Computed values

## MgMoO4 [I41/amd]
DFT-HSE06 results
remark: doubtful: it includes the strain energy of another functional's geometry
energy relative to the Cmcm phase: 83.86 meV/atom

## Mg2Zn3S2Se3 [R3m]
DFT-PBEsol results
average volume per atom: 22.4 Å³/atom

## BaLaIr [No. 156]
DFT-HSE06 results
c<sub>13</sub>: 9.88 GPa
c<sub>33</sub>: 21.75 GPa
c<sub>44</sub>: 4.11 GPa
Poisson's ratio (Voigt–Reuss–Hill average): 0.315
longitudinal acoustic velocity (polycrystalline average): 2.221 km/s
polycrystalline transverse sound velocity: 1.155 km/s

## MnP-type NiSi [Pnma], -3% uniaxial strain along [001]
r2SCAN+rVV10 results
average volume per atom: 11.7 Å³/atom
expt.: unstrained NiSi (Pnma): volume = 12.15 Å³/atom (diffraction)

## Ge3Si2 [R-3m], +1.5% biaxial strain in the (0001) plane
Tersoff (force field) results
average volume per atom: 22.0 Å³/atom

## ScRhZn4 [F-43m], +1.2% uniaxial strain along [001]
sX-LDA results
computed VBM–CBM gap: 0.21 eV

## Bi<sub>3</sub>AsO<sub>4</sub>F<sub>4</sub> [No. 1]
r2SCAN+D3(BJ)-ATM results
computed smallest valence-to-conduction band gap at the same k-point: 3.877 eV

## Ag<sub>2</sub>Sb<sub>2</sub>O<sub>7</sub> [No. 12]
MACE-MPA-0 (machine-learned potential) results
remark: doubtful: it relaxed to a cell whose proportions differ from the given one's by over 8%
wavenumber of the lowest-lying optical phonon at the Brillouin zone centre (negative if imaginary): -46.73 cm⁻¹

## LiFeBr<sub>4</sub> [No. 65]
DFT-HSE06 results
average volume per atom: 27.6 Å³/atom

## Ga<sub>2</sub>Al<sub>3</sub>As<sub>5</sub> [No. 160]
DFT-r2SCAN results
remark: without LO-TO splitting
maximum zone-center phonon frequency (no LO-TO splitting): 386 cm⁻¹

## Li<sub>2</sub>AgSbS<sub>4</sub> [No. 121]
optPBE-vdW results
effective mass of electrons: 0.29 m₀

## 1T-VS<sub>2</sub>, -1.2% axial strain in the [11-20] direction
r2SCAN-L results
electronic density of states near the Fermi level (within about 0.2 eV): 0.399 states/eV per atom
mean magnitude of the group velocity on the Fermi surface: 2.391 10⁵ m/s
spin polarization P close to the Fermi level: 19.69 %
largest on-site spin moment: 0.931 μB